Simulation summary

1. stannite Cu2CdSnSe4 (I-42m): DFT (r2SCAN) atomic volume 24.6 Å³/atom [observed: volume = 24.26 Å³/atom (diffraction)]
2. InBNSb (P3m1, trigonal), +2.4% equibiaxial strain in (0001): DFT (r2SCAN) out-of-plane strain normal to (0001) -0.669 %
3. copper indium telluride (CuInTe$_2$) (R3m, rhombohedral): MS2 DOS near E$_F$ (about ±0.2 eV) 0.102 states/eV per atom
4. AlInPt (F$\bar{4}$3m, cubic): DFT (LDA) ΔH$_f$ -0.61 eV atom⁻¹
5. NbSi7C8 (P3m1), -1.5% biaxial strain in the (0001) plane: DFT (PBEsol) out-of-plane strain normal to (0001) 0.421 %
6. Cr$_2$Ti$_7$Ag$_2$O$_{19}$ (C2/m, monoclinic): PBE+U magnetic moment per atom 0.13 μB/atom
7. Hf$_8$N$_5$ (P$\bar{4}$m2, tetragonal), uniaxial strain ε = +2.4% along [001]: PET-OMat-S (machine-learned potential) atomic volume 14.5 Å³/atom
8. In$_2$PAs (P3m1, trigonal), uniaxial strain ε = -0.5% along [0001]: DFT (LDA) (remark: doubtful: the gap is so narrow that the bands may be crossed or inverted) calculated E$_{gap}$ 0.04 eV
9. SrCaF4 (R-3m): GW (G0W0@PBEsol) calculated E$_{gap}$ 10.32 eV
10. hexagonal tungsten(VI) oxide (P6/mmm, hexagonal): DFT (r2SCAN) atomic volume 15.1 Å³/atom [observed: volume = 14.99 Å³/atom (diffraction)]
11. GeSi$_5$N$_8$ (I$\bar{4}$, tetragonal), uniaxial strain ε = -1.5% along [110]: DFT (LDA) atomic volume 9.7 Å³/atom
12. GaIn$_2$P$_3$ (I$\bar{4}$m2, tetragonal), -3% equibiaxial strain in (110): rVV10 electron effective mass 0.08 m_0